With r2SCAN, we obtain for ordered Mg₀.₂₅Cd₀.₇₅S (#160) (-3% biaxial strain in the (10-10) plane) an energy relative to the unstrained cell of 11.37 meV/atom and a mean in-plane stress, positive in tension of -2.438 GPa.
Calculations on TiNb₂Mo₃ (#35) (+3.6% biaxial strain in the (100) plane, other dimensions held) with PBEsol yield a lowest optical phonon at the zone centre (negative if imaginary) of 60.88 cm⁻¹.
Calculations on Li₂RhSb (#216) with r2SCAN-L yield a formation energy of -0.57 eV per atom.
With HSE06, we obtain for Ga₂Al₂PSb₃ (#38) (remark: doubtful: the gap is so narrow that the bands may be inverted) an electron effective mass of 0.10 electron masses.
With r2SCAN, we obtain for GaAl₂N₂P (#156) (-0.75% uniaxial strain along [11-20]) a calculated band gap of 0.00 eV.
With PET-MAD-S 1.6 (machine-learned potential), we obtain for Ba₂PdGe (#38) a volume of 32.1 Å³ per atom.
Calculations on wurtzite cadmium monosulfide (#186) (-2.25% uniaxial strain along [1-100]) with HISS+SOC (remark: without LO-TO splitting) yield a highest zone-center phonon of 310 cm⁻¹. Experiment gives CdS (F-43m) a highest zone-centre phonon of 246 cm⁻¹ (film, 4.1 nm, 100 K, in situ resonant Raman).
Calculations on CdZnGeS₄ (#82) with r2SCAN yield a lattice constant a of 5.486 Å, a lattice constant c of 10.40 Å, a density of 4.017 g/cm³ and a mean distance to the nearest neighbour of 2.291 Å.
Calculations on WCu₅ (#12) with r2SCAN yield a lowest optical phonon at the zone centre (negative if imaginary) of 29.76 cm⁻¹.
With r2SCAN, we obtain for IrSbAs (#14) (remark: without LO-TO splitting) a highest zone-center phonon of 292 cm⁻¹.
Calculations on Sc₅InN₆ (#164) with LDA (remark: doubtful: the gap is so narrow that the bands may be inverted) yield an electron effective mass of 0.33 electron masses.
Calculations on Sc₂S (#129) with MACE-MPA-0 (machine-learned potential) yield a volume of 20.4 Å³ per atom.